Computed values

crystal & space group & system & experiment & method & remark & result \\
\hline
AcLi$_{2}$NaP$_{2}$ & P$\bar{3}$m1 & - & - & DFT (PBEsol) & without LO-TO splitting & highest optical phonon frequency at Γ 377 cm^-1 \\
LaYInZn & F-43m & - & - & DFT-LDA & - & V/N 25 Å³ per atom \\
ScCs$_{2}$Cl$_{5}$ & P4/mmm & - & - & hybrid DFT (HSE06) & - & computed band gap 5.1 eV \\
Hf2CCd & R3m & - & - & DFT (PBEsol) & - & incompressibility 125 GPa \\
ZrHgCu$_{2}$Se$_{2}$Te$_{2}$ & Fmm2 & -1% biaxial strain in the (100) plane & - & Hartree-Fock & - & computed lowest direct band-gap energy E$_{dir}$ 6.819 eV \\
NbPtAl2 & P4/mmm & - & - & DFT (r2SCAN) & - & computed band gap 0.0 eV \\
Al$_{2}$B$_{3}$N$_{5}$ & I$\bar{4}$m2 & at 10 GPa & - & hybrid DFT (HSE06) & - & relative volume change -3.041 % \\
Ca$_{4}$PCl$_{5}$ & C2/m & on the lattice of Ca4PBr5 & - & DFT (r2SCAN) & - & static dielectric constant κ 9 \\
SnCu$_{4}$ & I4/m & +1.6% biaxial strain in the (001) plane & - & hybrid DFT (HSE06) & - & V/N 14 Å³ per atom \\
trigonal lithium niobate & - & - & smallest direct gap = 3.8 eV (single crystal, optical absorption) & r²SCAN0 & - & computed lowest direct band-gap energy E$_{dir}$ 6.183 eV \\
AgRb$_{3}$I$_{2}$ & Immm & - & - & hybrid DFT (HSE06) & - & computed lowest direct band-gap energy E$_{dir}$ 2.544 eV \\
rhombohedral potassium niobate & - & - & - & DD-r²SCANH & - & computed band gap 4.2 eV \\
Zr2PtH2 & I4/mmm & - & - & DFT (r2SCAN) & - & lowest zone-centre optic mode frequency (negative when imaginary) 111.3 cm^-1 \\
NiCu3 & Cmmm & - & - & hybrid DFT (HSE06) & doubtful: it includes the strain energy of another functional's geometry & E$_{form}$ 0.1 eV/atom \\
Cd$_{2}$ZnS$_{2}$Se & Imm2 & - & - & PET-MAD-S 1.6 (machine-learned potential) & - & E$_{form}$ -0.8 eV/atom \\
Ga4BAs5 & R3m & +0.5% uniaxial strain along [11-20] & - & DFT (PBEsol) & - & V/N 21 Å³ per atom \\
SnLiCsF$_{6}$ & P312 & - & - & SevenNet-0 (machine-learned potential) & - & incompressibility 22 GPa \\
NiHfP & P$\bar{6}$m2 & - & - & DFT (r2SCAN) & - & ρ(300 K) 45 μΩ cm \\
BaIBr & F-43m & - & - & rVV10 & - & max. Γ phonon freq. (computed cell) 103.7 cm^-1; E$_{mix}$ (ref. BaI$_{2}$ and BaBr$_{2}$, both Fm$\bar{3}$m) 27.37 meV per atom \\
ZrSiO4 & P63mc & - & ZrSiO4 (I41/amd): volume = 10.97 Å³/atom (diffraction) & rigid-ion Morse (force field) & - & V/N 24 Å³ per atom \\
AlPt$_{2}$MgBa & I$\bar{4}$m2 & - & - & DFT (PBEsol) & - & elastic tensor component C$_{33}$ 127.4 GPa; elastic tensor component C$_{44}$ 32.16 GPa; direction-averaged Drude plasma frequency 4.717 eV; ab-plane unscreened plasma frequency 4.780 eV; ω$_{p}$ ∥ c 4.588 eV; ρ$_{0λ}$ averaged over transport directions 14.68 10⁻¹⁶ Ω m² \\
InGa3AlN5 & R3m & +1.6% biaxial strain in the (0001) plane & - & DFT (r2SCAN) & - & ΔE vs. the undeformed cell 7.509 meV per atom; mean in-plane stress σ$_{∥}$ (positive = tensile) 6.112 GPa \\
Ga$_{2}$ZnSeSTe$_{2}$ & P1 & -3% biaxial strain in the (100) plane & - & DFT (r2SCAN) & - & V/N 26 Å³ per atom \\
scheelite yttrium niobate & - & - & - & DFT-LDA & doubtful: it includes the strain energy of another functional's geometry & E$_{form}$ -3.6 eV/atom \\